Calculated properties

| compound | symmetry | system | theory | result | experimental value |
|---|---|---|---|---|---|
| WMoO6 | Amm2 | ε_biax = -1.5% in the (001) plane | rev-vdW-DF2 | total energy per atom referenced to zero strain 7.838 meV atom⁻¹; average of the two in-plane principal stresses (tension taken as positive) -6.358 GPa | - |
| EuNd2Zn11 | Immm | - | PBE+U | volume per atom 19 Å^3/atom | - |
| La2BiAlO6 | C2/m | - | MACE-MPA-0 (machine-learned potential) | formation energy -2.8 eV atom⁻¹ | - |
| W2MoVS8 | Pmm2 | - | GFN1-xTB (tight binding) | volume per atom 17 Å^3/atom | - |
| zinc aluminate spinel | Fd-3m | - | MACE-MPA-0 (machine-learned potential) | volume per atom 10 Å^3/atom | volume = 9.44 Å³/atom (diffraction) |
| Sn2NbSe3Te3 | P3m1 | - | optB88-vdW | density of states within about 0.2 eV of the Fermi energy 0.655 states/eV per atom | - |
| tetragonal bismuth oxide bromide | - | -0.75% uniaxial strain parallel to [100] | r²SCAN+D3(BJ) | electron effective mass 0.37 m0 | - |
| VSnS4 | P3m1 | - | r²SCAN | maximum site-projected spin moment 1.288 μB | - |
| Mg5Zn2O7 | I4/mmm | - | rigid-ion Morse (force field) | Voigt–Reuss–Hill shear modulus 103.9 GPa; modulus of elasticity (Hill average) 259.8 GPa; C11 314.8 GPa; C12 94.92 GPa; C13 110.0 GPa; C33 302.8 GPa | - |
| nickel monosilicide | Pmmn | under 12 GPa pressure | GGA-PBE | softest optical mode frequency at q = 0 (negative if unstable) 188.9 cm⁻¹ | - |
| Y2Sc3AlN6 | P3m1 | - | SevenNet-l3i5 (machine-learned potential) | volume per atom 12 Å^3/atom | - |
| Sc3BBi | Pm-3m | - | PET-OMat-S (machine-learned potential) | volume per atom 21 Å^3/atom | - |